crystal  symmetry  system  observed  theory  remark  result
PbSi5  P3m1  -  -  MS2  -  mean density of states in a window of roughly ±0.2 eV centred on EF 0.085 states/eV per atom
TiSiO4 (titanium orthosilicate)  Cmmm  biaxial ε∥ = +1%, (001) plane  -  HSE06 hybrid DFT  -  calculated VBM–CBM gap 2.67 eV
BaMoS4  I41/a  -  -  HSE06@PBE  -  calculated smallest valence-to-conduction band gap at the same k-point 2.115 eV
AuInMnNi  F-43m  -  -  DFT (PBEsol)  -  mean density of states in a window of roughly ±0.2 eV centred on EF 0.571 states/eV per atom; mean magnitude of the group velocity on the Fermi surface 5.765 10⁵ m/s; spin polarization near EF -29.09 %; maximum atom-resolved spin moment 3.591 μB
CuInAl  F-43m  on the lattice of AuInAl  -  DFT (PBEsol)  -  mean density of states in a window of roughly ±0.2 eV centred on EF 0.367 states/eV per atom; mean magnitude of the group velocity on the Fermi surface 11.54 10⁵ m/s
BeC2In2Si  P-6m2  in the unit cell of BeAg2SiC2  -  rev-vdW-DF2  -  mean nearest-neighbour distance 2.065 Å; ⟨d⟩ from the In site to its 6 NNs 2.624 Å
Cr3P  I-42m  -  Cr3P (I-4): formation enthalpy = -184 kJ/mol (give or take 0.017, at 298 K, from vapour pressures by Knudsen effusion)  DFT (PBEsol)  -  formation energy from the elements -0.41 eV/atom
bcc Fe  Im-3m  started as Fmmm  -  DFT (PBE)  doubtful  energy relative to hcp -87.71 meV per atom
Ga2InP3  P3m1  -2.25% biaxial strain in the (0001) plane, other dimensions held  -  GLLB-SC  -  directionally averaged hole effective mass (harmonic mean) 0.271 m_e
Sn4Ge3  C2/m  +2.4% biaxial strain in the (010) plane  -  LDA (VWN)  -  mean density of states in a window of roughly ±0.2 eV centred on EF 0.508 states/eV per atom
BAlAsSb  Pmm2  -  -  DFT (PBEsol)  -  formation energy from the elements 0.19 eV/atom
GeSn5  P3m1  [0001] axis strained uniaxially by -3%  -  RPBE  -  mean density of states in a window of roughly ±0.2 eV centred on EF 0.094 states/eV per atom; strain energy 6.809 meV per atom; σ (uniaxial, tension positive) -2.013 GPa
Cu2O (cuprous oxide)  Pn-3m  biaxial ε∥ = -0.75%, (001) plane  -  rigid-ion Morse (force field)  -  softest optical mode frequency at q = 0 (negative if unstable) -34.01 cm⁻¹
MgScGaO4  R3m  -1.5% biaxial strain in the (0001) plane  -  DFT (PBEsol)  -  strain energy 4.921 meV per atom; average in-plane normal stress (+ tensile, − compressive) -4.581 GPa
BeO2Zn  P3m1  -  -  r2SCAN meta-GGA  -  calculated smallest valence-to-conduction band gap at the same k-point 2.676 eV
Br6Cs2CuSc  P4/mmm  -  -  DFT (PBEsol)  -  density 4.656 g/cc; mean nearest-neighbour distance 2.806 Å; lattice parameter a 5.249 Å; unit-cell edge length c 11.05 Å; ⟨d⟩ from the Sc site to its 6 NNs 2.614 Å